Simulation summary

As measured, TiP (hexagonal, P63/mmc) has a formation enthalpy of -283 kJ/mol (298 K).
Task: estimate the LDA result for TiP (Fm-3m) (started as rocksalt).
Answer: formation energy -1.24 eV per atom

Task: estimate the GGA-PBEsol result for MgZnGe2O6 (C2/c).
Answer: volume 11.1 Å³ per atom

Q: What does r²SCAN give for W2CTa (R-3m, no. 166)?
A: The density is 16.58 g/cm³, the mean distance to the nearest neighbour is 2.322 Å, the lattice constant a is 3.034 Å, the lattice constant c is 21.13 Å and the mean distance from the Ta site to its 12 nearest neighbours is 2.967 Å.

Task: estimate the HSE06@PBE result for CsLaS2 (R-3m, no. 166) (under biaxial strain of +1% in the (0001) plane).
Answer: theoretical band gap 3.36 eV

Q: What does HSE06 give for CaSnZr2Se6 (P4/mmm, no. 123) (remark: doubtful: the step to a band edge, which was taken from another method's bands, may not hold here)?
A: The theoretical band gap is 0.63 eV.

Experimentally, BaSnO3 (cubic perovskite, Pm-3m) has a highest zone-centre phonon of 723 cm⁻¹ (single crystal, LO3 mode, flux-grown, far-IR spectroscopy).
Task: estimate the rigid-ion Morse (force field) result for cubic BaSnO3 (Pm-3m) (+1% uniaxial strain along [111], other dimensions held) (remark: without LO-TO splitting).
Answer: highest zone-center phonon 659 cm⁻¹

Q: What does LDA give for InGaSe2 (R3m, no. 160) (under biaxial strain of -0.8% in the (0001) plane)?
A: The volume is 25.5 Å³ per atom.

Q: What does GFN1-xTB (tight binding) give for Co4NiSi10 (C2/m, no. 12) (+1.6% uniaxial deformation along [001])?
A: The energy relative to the unstrained cell is 0.869 meV/atom and the uniaxial stress, positive in tension is 1.170 GPa.

Q: What does GFN1-xTB (tight binding) give for MoSSe (P-6m2) (-2.4% biaxial strain in the (0001) plane, other dimensions held) (remark: doubtful: it relaxed to a cell whose proportions differ from the given one's by over 8%)?
A: The energy relative to the unstrained cell is 12.20 meV/atom and the mean in-plane stress, positive in tension is -4.484 GPa.

Q: What does GGA-PBEsol give for Pb2CGe (R3m, no. 160)?
A: The formation energy is 1.01 eV per atom.

Task: estimate the PET-OMat-S (machine-learned potential) result for K2AgCoF6 (Fm-3m, no. 225) (under biaxial strain of -0.5% in the (001) plane).
Answer: volume 15.3 Å³ per atom

Task: estimate the MACE-MPA-0 (machine-learned potential) result for WSiC2 (P63mc, no. 186) (-3% uniaxial deformation along [0001]).
Answer: volume 11.6 Å³ per atom

Q: What does r²SCAN give for Cd2PI (P3m1, no. 156)?
A: The electron effective mass is 0.12 electron masses.

Task: estimate the PET-OMat-S (machine-learned potential) result for Cu2InAlO4 (C2/m, no. 12) (under biaxial strain of +1% in the (010) plane).
Answer: energy relative to the unstrained cell 2.289 meV/atom and mean in-plane stress, positive in tension 3.057 GPa

Task: estimate the GGA-PBEsol result for SrCaHfTiO6 (F-43m, no. 216).
Answer: theoretical band gap 2.47 eV

Q: What does LDA give for VWS2Se2 (P-6m2) (remark: doubtful: it includes the strain energy of another functional's geometry)?
A: The formation energy is -0.87 eV per atom.

Q: What does PBE+D3 give for ZnSnS3 (P3m1, no. 156) (relaxed from the Cm phase) (remark: doubtful: it includes the strain energy of another functional's geometry)?
A: The energy relative to the P3m1 structure is 0.05 meV/atom.

Q: What does MACE-MPA-0 (machine-learned potential) give for In3GaAl2N6 (Cm) (+1.2% biaxial strain in the (001) plane)?
A: The volume is 13.5 Å³ per atom.

Q: What does r²SCAN give for YAl3C3 (P63/mmc, no. 194)?
A: The density is 3.913 g/cm³, the mean distance to the nearest neighbour is 2.098 Å, the lattice constant a is 3.419 Å, the lattice constant c is 17.26 Å and the mean distance from the Y site to its 6 nearest neighbours is 2.551 Å.

Q: What does PW91 give for WMoC2 (Pmm2, no. 25)?
A: The density of states within about 0.2 eV of the Fermi level is 0.191 states/eV per atom and the mean Fermi velocity is 4.897 10⁵ m/s.

Q: What does PBE+rVV10L give for ScSr2TaO6 (Pmm2, no. 25) (+1.5% uniaxial deformation along [100])?
A: The theoretical smallest direct gap is 1.505 eV.

Q: What does GGA-PBEsol give for Co2Pd3Si10 (I4/mmm, no. 139)?
A: The density of states within about 0.4 eV of the Fermi level is 0.261 states/eV per atom.

Experiment gives unstrained SiC (3C (zinc blende), F-43m) a highest zone-centre phonon of 797.5 cm⁻¹ (292 K, FTIR reflectance).
Task: estimate the MACE-MPA-0 (machine-learned potential) result for 3C-SiC (F-43m) (-2.4% uniaxial strain along [001]) (remark: without LO-TO splitting).
Answer: highest zone-center phonon 751 cm⁻¹

Q: What does HSE06@PBE give for rock-salt MgS (Fm-3m)?
A: The theoretical smallest direct gap is 4.743 eV.

Q: What does GGA-PBE give for NbTaV2Si4 (Pmmm, no. 47)?
A: The density of states within about 0.2 eV of the Fermi level is 0.590 states/eV per atom.

Q: What does GFN1-xTB (tight binding) give for hexagonal boron nitride (+1% uniaxial deformation along [1-100])?
A: The energy relative to the unstrained cell is 2.182 meV/atom and the uniaxial stress, positive in tension is 7.609 GPa.

Task: estimate the HSEsol result for BiSb3Se3Te3 (R3m, no. 160).
Answer: theoretical band gap 0.22 eV

Q: What does SCAN give for germylene (GeH2) (P212121, no. 19)?
A: The theoretical band gap is 1.22 eV.

Task: estimate the PET-OMat-S (machine-learned potential) result for Co2Ni2GeSi3 (Pm, no. 6) (under biaxial strain of +1.6% in the (001) plane).
Answer: volume 12.5 Å³ per atom

Task: estimate the PW91 result for SnS2 (Fm-3m).
Answer: density of states within about 0.2 eV of the Fermi level 1.034 states/eV per atom

Experiment gives MoB (I41/amd) a volume of 10.23 Å³/atom (diffraction).
Task: estimate the PET-OMAD-S (machine-learned potential) result for β-molybdenum monoboride.
Answer: volume 10.2 Å³ per atom

Task: estimate the GGA-PBE result for a sheet of MoSTe (in-plane εxx = εyy = -2%) (remark: doubtful).
Answer: ionization energy 4.48 eV